Crystal & Symmetry & System & Method & Remark & Result & measured \\
\hline
TaV$_{3}$C$_{2}$N$_{2}$ & P3m1 & - & PET-OMAD-S (machine-learned potential) & - & ΔH$_{f}$ -0.78 eV/atom & - \\
Na2HgSiSSe3 & Cm & - & mBJ & - & m$_{e}$* 0.28 mₑ & - \\
Cl (chlorine) & R$\bar{3}$m & - & rVV10 & without LO-TO splitting & highest phonon wavenumber at q = 0 (without LO–TO splitting) 471 cm-1 & Cl (Cmce): highest zone-centre phonon = 540 cm⁻¹ (15 K, Raman spectroscopy) \\
cooperite (platinum(II) sulfide) & - & [001], [100] shear strain component = +2.25% & LAK & - & calculated bandgap energy 0.80 eV & unstrained PtS (tetragonal, B17, P42/mmc): optical gap = 0.8 eV (polycrystal) \\
NiCu2In & P4/mmm & - & DFT-LDA & - & calculated bandgap energy 0.00 eV & - \\
CuTaGe & I4/mmm & - & r2SCAN meta-GGA & - & volume 14.6 Å³/atom & - \\
AgBiSBr$_{2}$ & Cmcm & - & DFT (PBEsol) & without LO-TO splitting & highest phonon wavenumber at q = 0 (without LO–TO splitting) 281 cm-1 & - \\
Fe2BiSbO8 & Immm & +2.4% uniaxial strain along [100] & r2SCAN+rVV10 & - & highest spin magnetic moment among all atomic sites 4.040 μ_B; elastic strain energy 5.708 meV per atom; uniaxial normal stress (compression negative) 6.561 GPa & - \\
MoP$_{4}$ (molybdenum tetraphosphide) & C2/c & - & TM & - & density of states within about 0.2 eV of the Fermi energy 0.072 states/eV per atom & - \\
CsSnCl$_{2}$Br & Cm & - & PET-MAD-S 1.6 (machine-learned potential) & - & volume 36.5 Å³/atom & - \\
V$_{3}$Cr$_{2}$ & Fmmm & - & HSE06 hybrid DFT & doubtful: it relaxed to a cell whose proportions differ from the given one's by over 8% & volume 12.2 Å³/atom & - \\
Fr$_{2}$AsOCl$_{5}$ & I4mm & - & r2SCAN meta-GGA & - & average high-frequency dielectric constant 2.883; orientationally averaged refractive index in the long-wavelength limit 1.698 & - \\